ordered MnSi0.5Ge0.5 (P2_1, no. 4), biaxially strained by -0.8% in the (001) plane | GGA-PBEsol | magnetic moment per atom 0.49 μ_B/atom [expt.: unstrained MnSi0.5Ge0.5 (alloy, B20 cubic chiral, P213): saturation moment per atom = 0.5 μB (high-field magnetization)]
TaPt3 (I4/mmm, no. 139) | HSE | E_f -0.84 eV/atom